{"formula": "Ag2K2S4Zr", "sg": "C222", "xc": "DFT-r2SCAN", "cell length a [angstrom]": 6.028, "cell length b [angstrom]": 13.23, "c-axis lattice parameter [angstrom]": 6.008, "volumetric mass density [g/cm3]": 3.557, "average nearest-neighbor distance [angstrom]": 2.685, "average distance between K and its 18 nearest neighbours [angstrom]": 3.834}
{"formula": "Ge3O4Sn", "sg": "P1", "case": "(001)-plane biaxial strain: +0.75%", "xc": "r²SCAN+rVV10", "cell length a [angstrom]": 4.845, "cell length b [angstrom]": 5.153, "c-axis lattice parameter [angstrom]": 5.324, "volumetric mass density [g/cm3]": 5.012, "average nearest-neighbor distance [angstrom]": 1.938, "minimum first-shell distance around Ge [angstrom]": 1.895}
{"formula": "PtTa", "sg": "P4/mmm", "xc": "DFT-r2SCAN", "cell length a [angstrom]": 2.803, "c-axis lattice parameter [angstrom]": 4.103, "volumetric mass density [g/cm3]": 19.37, "average nearest-neighbor distance [angstrom]": 2.803}
{"formula": "Ag2GeS3SeSr", "sg": "P1", "xc": "DFT-PBEsol", "cell length a [angstrom]": 6.142, "cell length b [angstrom]": 6.171, "c-axis lattice parameter [angstrom]": 6.178, "volumetric mass density [g/cm3]": 5.094, "average nearest-neighbor distance [angstrom]": 2.417, "average distance between Ag and its 5 nearest neighbours [angstrom]": 2.673}
{"formula": "chalcopyrite BCuS2", "xc": "DFT-r2SCAN", "cell length a [angstrom]": 4.987, "c-axis lattice parameter [angstrom]": 9.043, "volumetric mass density [g/cm3]": 4.089, "average nearest-neighbor distance [angstrom]": 2.027, "minimum first-shell distance around B [angstrom]": 1.949, "distance from B to its farthest first-shell neighbor [angstrom]": 1.949, "experiment": "a = 5.044, c = 8.947 Å (powder X-ray diffraction)"}
{"formula": "AsLaRh", "sg": "I41md", "case": "(001)-plane biaxial strain: -2.25%", "xc": "DFT-r2SCAN", "cell length a [angstrom]": 4.113, "c-axis lattice parameter [angstrom]": 15.35, "volumetric mass density [g/cm3]": 8.103, "average nearest-neighbor distance [angstrom]": 2.691, "minimum first-shell distance around Rh [angstrom]": 2.465, "distance from Rh to its farthest first-shell neighbor [angstrom]": 2.478, "experiment": "unstrained AsLaRh (I41md): a = 4.187, c = 14.95 Å (diffraction)"}
{"formula": "Co3Si", "sg": "P63/mmc", "case": "+1.2% uniaxial strain along [0001]", "xc": "DFT-r2SCAN", "cell length a [angstrom]": 4.879, "c-axis lattice parameter [angstrom]": 3.956, "volumetric mass density [g/cm3]": 8.344, "average nearest-neighbor distance [angstrom]": 2.427, "minimum first-shell distance around Co [angstrom]": 2.426, "distance from Co to its farthest first-shell neighbor [angstrom]": 2.445, "experiment": "unstrained Co3Si (P63/mmc): a = 4.98, c = 4.07 Å (powder)"}
{"formula": "Mn2N", "sg": "P63/mmc", "case": "+1.2% biaxial strain in the (0001) plane", "xc": "DFT-r2SCAN", "cell length a [angstrom]": 2.637, "c-axis lattice parameter [angstrom]": 8.701, "volumetric mass density [g/cm3]": 7.850, "average nearest-neighbor distance [angstrom]": 1.954, "minimum first-shell distance around N [angstrom]": 1.954, "distance from N to its farthest first-shell neighbor [angstrom]": 1.954, "experiment": "unstrained Mn2N (phase not stated): density 6.572 g/cm³ (X-ray density); unstrained Mn2N (ζ, hP3, P63/mmc): a = 2.83 Å"}
{"formula": "Hg2SeTe2Zn", "sg": "Imm2", "case": "uniaxial strain ε = -3.6% along [100]", "xc": "DFT-r2SCAN", "cell length a [angstrom]": 4.255, "cell length b [angstrom]": 4.451, "c-axis lattice parameter [angstrom]": 19.35, "volumetric mass density [g/cm3]": 7.256, "average nearest-neighbor distance [angstrom]": 2.662, "minimum first-shell distance around Se [angstrom]": 2.502}
{"formula": "laitakarite (Bi4SSe2)", "case": "4.5 GPa", "xc": "r²SCAN+D3(BJ)", "cell length a [angstrom]": 4.158, "c-axis lattice parameter [angstrom]": 38.23, "volumetric mass density [g/cm3]": 8.930, "average nearest-neighbor distance [angstrom]": 2.890, "minimum first-shell distance around Bi [angstrom]": 2.843, "distance from Bi to its farthest first-shell neighbor [angstrom]": 2.967, "experiment": "Bi4SSe2 (laitakarite, R-3m) at ambient pressure: a = 4.225, c = 39.93 Å, density 8.28 g/cm³"}
{"formula": "Ta2Nb3VC6", "sg": "P3m1", "xc": "DFT-r2SCAN", "cell length a [angstrom]": 3.136, "c-axis lattice parameter [angstrom]": 15.27, "volumetric mass density [g/cm3]": 9.750, "average nearest-neighbor distance [angstrom]": 2.201}
{"formula": "rhombohedral germanium monotelluride", "case": "0.5 GPa", "xc": "DFT-r2SCAN", "cell length a [angstrom]": 4.177, "c-axis lattice parameter [angstrom]": 10.93, "volumetric mass density [g/cm3]": 6.041, "average nearest-neighbor distance [angstrom]": 2.812, "minimum first-shell distance around Te [angstrom]": 2.812, "distance from Te to its farthest first-shell neighbor [angstrom]": 3.262, "experiment": "GeTe (R3m) at ambient pressure: a = 4.16, c = 10.677 Å (powder XRD), density 6.14 g/cm³"}